Si1 Tc1 V2 (210) (F-43m); DFT-PBEsol; work function 4.21 eV
Ba3 N4 Sc2 (C2/c); DFT-r2SCAN; density 5.07 g/cm³; energy above competing phases 147 meV/atom; cohesive energy 4.87 eV/atom
B-Ta2O5 (C2/c); DFT-HSE06; calculated least direct gap 4.94 eV; vs measured: Ta2O5 (Amm2): band gap = 4.0 eV (powder, diffuse reflectance)
α-Ta5Si3 (I4/mcm); DFT-r2SCAN; formation energy -0.67 eV per atom; vs measured: formation enthalpy = -76 kcal/mol (298 K)
Al1 Co2 Cu1 (I4/mmm); DFT-r2SCAN; volume 11.8 Å³ per atom
Be4TiN4 (P2/c); DFT-HSE06; calculated least direct gap 2.81 eV
GaSi3C3N (P63mc); DFT-r2SCAN; calculated least direct gap 2.44 eV
Zn3(BO3)2 (R3c), start: HSE06; GW (G0W0@HSE06); calculated band gap 6.08 eV
Au2 C2 Ti1 V2 (R-3m); DFT-r2SCAN; formation energy -0.55 eV per atom
Zr3GaN (Cmcm), (130) surface; DFT-r2SCAN; work function 3.77 eV
Bi2 Ir2 Pt1 Te4 (P-3m1); r2SCAN+rVV10; volume 25.0 Å³ per atom
Ag8 F48 Mn7 Th1 (P-1); r2SCAN+U; largest atomic moment 2.49 μB; magnetisation 0.18 T; lead of parallel spins over the best other order -15 meV per magnetic atom
ordered Mg0.5Zn0.5O (P4/nmm); DFT-HSE06; calculated least direct gap 4.79 eV; vs measured: Mg0.5Zn0.5O (alloy, P63mc): band gap = 4.5 eV (film)
BaAl2Si3S10 (P4/mcc); r2SCAN+rVV10; density 2.36 g/cm³; energy above competing phases 37 meV/atom; cohesive energy 4.59 eV/atom
As1 N1 Zn1 Zr1 (Pmmn); DFT-r2SCAN; shear modulus 51 GPa; Young's modulus 133 GPa
Al2 Ca1 O4 (P2_1/m); DFT-r2SCAN; volume 10.3 Å³ per atom; vs measured: Al2 Ca1 O4 (P21/c): volume = 12.76 Å³/atom (diffraction)
LiIO3 (Pnma); DFT-HSE06; calculated least direct gap 5.35 eV; density 4.91 g/cm³; energy above competing phases 41 meV/atom; vs measured: LiIO3 (P63): density = 4.502 g/cm³ (305 K)
Be17 Nb2 (P6_3/mmc); DFT-r2SCAN; density 3.35 g/cm³; energy above competing phases -31 meV/atom; cohesive energy 4.29 eV/atom; states at Fermi level 0.21 per eV per atom; vs measured: Be17 Nb2 (R-3m): density = 3.2 g/cm³
Na3LiW4Mo2Se8 (P-1); r2SCANh; formation energy -0.76 eV per atom
Pd1 S2 (Pbca); HSE06 with spin-orbit coupling; excess of the least direct gap over the band gap by HSE06 with spin-orbit coupling 0.58 eV; narrowing of HSE06's band gap by spin-orbit coupling 0.00 eV
C2 In2 Ta3 (P-3m1); DFT-r2SCAN; density 12.12 g/cm³; cohesive energy 6.76 eV/atom; states at Fermi level 0.27 per eV per atom
I2 Lu1 O2 Sm1 (P4mm); DFT-r2SCAN; density 6.85 g/cm³; energy above competing phases 15 meV/atom
Fe1 Pd12 Pt3 (Im-3m); DFT-r2SCAN; shear modulus 62 GPa; Young's modulus 169 GPa
Co8 Hf6 Sc3 (P2/m); DFT-r2SCAN; shear modulus 72 GPa; Young's modulus 183 GPa